[r2SCAN+rVV10] monoclinic Ba1 Br6 Cd1 Rb2 (P2_1/c, #14): ΔH_f = -1.84 eV atom⁻¹
[r2SCAN] rhombohedral N6 O1 Os2 Sr6 (R-3, #148): ΔH_f = -1.03 eV atom⁻¹
[r2SCAN] CsH2PO4 (P21/m): ΔH_f = -1.96 eV atom⁻¹; vs lab value: formation enthalpy = -374 kcal/mol (298 K)
[r2SCAN] monoclinic B2 Pd1 Rh2 (Cc, #9): ΔH_f = -0.31 eV atom⁻¹
[r2SCAN+U] Rb2CuCo3F12 (P-1): ΔH_f = -2.38 eV atom⁻¹
[r2SCAN+rVV10] rhombohedral Cl6 Ge1 Rb2 Zn1 (R-3, #148): ΔH_f = -1.65 eV atom⁻¹
[r2SCAN+U] monoclinic Hf1 Mn1 O6 Sr2 (C2/m, #12): ΔH_f = -3.15 eV atom⁻¹
[r2SCAN] ErPdCu4 (F-43m): ΔH_f = -0.39 eV atom⁻¹
[r2SCAN] cubic Ni1 Sc1 (Pm-3m, #221): ΔH_f = -0.47 eV atom⁻¹; vs lab value: formation enthalpy = -89.4 kJ/mol, or -0.4633 eV/atom (powder, direct synthesis calorimetry)
[r2SCAN+rVV10] triclinic F30 O6 Te7 (P-1, #2): ΔH_f = -2.00 eV atom⁻¹
[r2SCAN+rVV10] monoclinic MnC6O2N6H8 (C2/m, #12): ΔH_f = -0.18 eV atom⁻¹
[r2SCAN] monoclinic Au4 Ba1 Sn4 (C2/m, #12): ΔH_f = -0.35 eV atom⁻¹
[r2SCAN+U] rhombohedral O12 Pu1 Rb2 Ta3 (R-3m, #166): ΔH_f = -2.83 eV atom⁻¹
[r2SCAN] monoclinic Cu2 Pd4 Ti3 (C2/c, #15): ΔH_f = -0.47 eV atom⁻¹
[r2SCAN+rVV10] tetragonal Br2 O5 Sc2 Sr3 (I4/mmm, #139): ΔH_f = -3.31 eV atom⁻¹
[r2SCAN] triclinic Ta2 V4 W5 (P-1, #2): ΔH_f = -0.04 eV atom⁻¹